Calculated properties

Formula, Symmetry, System, Theory, Remark, Result, measured
cubic YPdAu₄, "F4̄3m, No. 216", -, DFT-PBEsol, -, enthalpy of formation -0.48 eV atom⁻¹, -
Sr3Bi2O4Te2, R-3m, -, HSE06+D3(BJ), without LO-TO splitting, highest phonon wavenumber at q = 0 (without LO–TO splitting) 427 cm-1, -
monoclinic Y₃Cu₂Pd₂Ga₄, "Cm, No. 8", +4.5% biaxial strain parallel to (001), DFT-r2SCAN, -, mean density of states in a window of roughly ±0.4 eV centred on EF 0.544 states/eV per atom; strain-induced change in total energy 23.46 meV per atom; average in-plane stress (tensile positive) 4.428 GPa, -
trigonal In₇GaSe₄S₄, "P3m1, No. 156", under an applied pressure of 1 GPa, evGW0@PBEsol, -, calculated bandgap 1.31 eV, -
rhombohedral Rb₂KCu₃P₂, "R3̄m, No. 166", -, DFT-PBEsol, -, K0 28 GPa, -
monoclinic Co₄PdCu, "Cm, No. 8", -, DFT-HSE06, doubtful: it includes the strain energy of another functional's geometry, enthalpy of formation -0.06 eV atom⁻¹, -
trigonal Hg₂Zn₄SeTe₅, "P3m1, No. 156", -, DFT-r2SCAN, -, elastic stiffness c33 91.64 GPa; elastic stiffness c44 17.13 GPa; VRH Poisson's ratio 0.316; polycrystalline longitudinal elastic wave velocity vl 3.375 km s⁻¹; polycrystalline shear wave velocity 1.752 km s⁻¹; Debye temperature ΘD from the average sound velocity 188.6 K, -
tetragonal RbGaHf₂O₆, "P4/mmm, No. 123", under an applied pressure of 7.5 GPa, DFT-r2SCAN, -, a-axis length 5.882 angstrom; unit-cell parameter c 3.990 angstrom; ρ 7.314 g/cm3; mean distance to the closest neighbouring atom 2.042 angstrom; shortest bond length from Ga to its first coordination sphere 1.899 angstrom; d_max from Ga to its first coordination shell 1.899 angstrom, -
trigonal KNaMnCl₆, "P312, No. 149", -, DFT-r2SCAN, doubtful, unit-cell parameter c 6.512 angstrom, -
tetragonal SrYFe₂O₅, "P4/mmm, No. 123", -, PET-OMat-S (machine-learned potential), -, volume per atom 12.9 Å³/atom, -
Mn2Zr2CSi2, I4/mmm, -, DFT (LDA), -, enthalpy of formation -0.73 eV atom⁻¹, -
trigonal ZrNbC, "P3̄m1, No. 164", under an applied pressure of 5 GPa, DFT-r2SCAN, -, volume change -2.787 %, -
tetragonal Tl₂GeTe, "I4̄2d, No. 122", -, PET-OMat-S (machine-learned potential), -, elastic stiffness c44 19.51 GPa; VRH Poisson's ratio 0.289; polycrystalline longitudinal elastic wave velocity vl 2.612 km s⁻¹; polycrystalline shear wave velocity 1.422 km s⁻¹; Debye temperature ΘD from the average sound velocity 141.8 K, -
rhombohedral Hg₂Zn₂S₃Te, "R3m, No. 160", -, Stillinger-Weber (force field), -, min. optical phonon freq. at Γ (imag. as negative) 33.46 cm-1, -
tetragonal TaW₆Ti, "P4/mmm, No. 123", -, PET-OMat-S (machine-learned potential), -, enthalpy of formation -0.08 eV atom⁻¹, -
Mg2Co2Si, P4/mbm, -, DFT-HSE06, -, enthalpy of formation 0.02 eV atom⁻¹, -
orthorhombic FeAu₂In, "Pmmm, No. 47", "ε = +3% along [100], all other strain components zero", DFT-HSE06, -, mean density of states in a window of roughly ±0.4 eV centred on EF 0.300 states/eV per atom; highest spin moment of any atom 3.354 Bohr magnetons; strain-induced change in total energy 6.604 meV per atom; uniaxial stress σ (positive in tension) 3.822 GPa, -
tetragonal Au₅Zn₄Ge, "P4/mmm, No. 123", under an applied pressure of 4 GPa, DFT-r2SCAN, -, volume per atom 15.7 Å³/atom, -
tetragonal TiRh₄ZnCdAl, "P4mm, No. 99", -, DFT-PBEsol, -, mean density of states in a window of roughly ±0.4 eV centred on EF 0.280 states/eV per atom, -
tetragonal Fe₅Pt₄Ni, "P4/mmm, No. 123", [001] axis strained uniaxially by -0.75%, DFT-PBEsol, doubtful, strain-induced change in total energy 0.530 meV per atom, -
tetragonal CuNiO₂, "I4₁22, No. 98", -, DFT-HSE06, -, calculated bandgap 0.00 eV, CuNiO2 (phase not stated): band gap 2.4 eV (sol-gel film on p-Si)
monoclinic Cd₃Y₄Fe₂, "P2/m, No. 10", -, MACE-MPA-0 (machine-learned potential), -, min. optical phonon freq. at Γ (imag. as negative) 58.24 cm-1, -
beta-indium monoselenide, "P6₃/mmc, No. 194", "ε = +2% along [0001], all other strain components zero", DD-r2SCANH, -, calculated lowest direct bandgap 1.700 eV, "InSe (P63/mmc): band gap 1.34 eV (as the energy of the lowest free exciton, at 17 K, by optical absorption, on a single crystal)"
CrBiO3, Pm-3m, -, DFT (LDA), -, net spin moment 0.00 μB/atom, "CrBiO3 (C2/c): saturation moment per atom 0.01 μB (in a saturating field, approximate weak net moment of antiferromagnet, below 120 K)"
rhombohedral W₂As₂Se, "R3̄m, No. 166", -, r2SCAN+D3(BJ), -, mean density of states in a window of roughly ±0.2 eV centred on EF 0.432 states/eV per atom, -
orthorhombic hafnium silicate (HfSiO₄), "Cmmm, No. 65", "+2.4% biaxial strain parallel to (010), zero out-of-plane strain", DFT-r2SCAN, -, calculated bandgap 2.32 eV, unstrained HfSiO4 (amorphous): band gap 6.0 eV
scheelite calcium tungstate, -, -, DFT-HSE06, -, enthalpy of formation -2.67 eV atom⁻¹, "formation enthalpy -1645.2 kJ/mol (single crystal, 298 K)"
tetragonal Mn₂Co₄SiGe, "P4/mmm, No. 123", -2% biaxial strain parallel to (001), DFT-r2SCAN, -, mean density of states in a window of roughly ±0.2 eV centred on EF 0.281 states/eV per atom; spin polarization around the Fermi energy 94.41 %; highest spin moment of any atom 3.274 Bohr magnetons; strain-induced change in total energy 8.838 meV per atom; average in-plane stress (tensile positive) -6.472 GPa, -
tetragonal Zr₂AgNi₃In₂, "P4̄m2, No. 115", -, DFT-r2SCAN, -, elastic stiffness c33 176.6 GPa; elastic stiffness c44 61.66 GPa; VRH Poisson's ratio 0.348; polycrystalline longitudinal elastic wave velocity vl 4.823 km s⁻¹; polycrystalline shear wave velocity 2.330 km s⁻¹; Debye temperature ΘD from the average sound velocity 306.9 K, -
tetragonal Li₂CaGeSe₄, "I4̄2m, No. 121", -, DFT-r2SCAN, -, min. optical phonon freq. at Γ (imag. as negative) 84.51 cm-1, -
PbFCl-type gadolinium oxychloride, -, [001] axis strained uniaxially by -1.5%, DFT-PBEsol, -, net spin moment 2.33 μB/atom, -
tetragonal KLaSn₂O₆, "P4/mmm, No. 123", [100] axis strained uniaxially by -1.2%, vdW-DF-cx, -, volume per atom 13.8 Å³/atom, -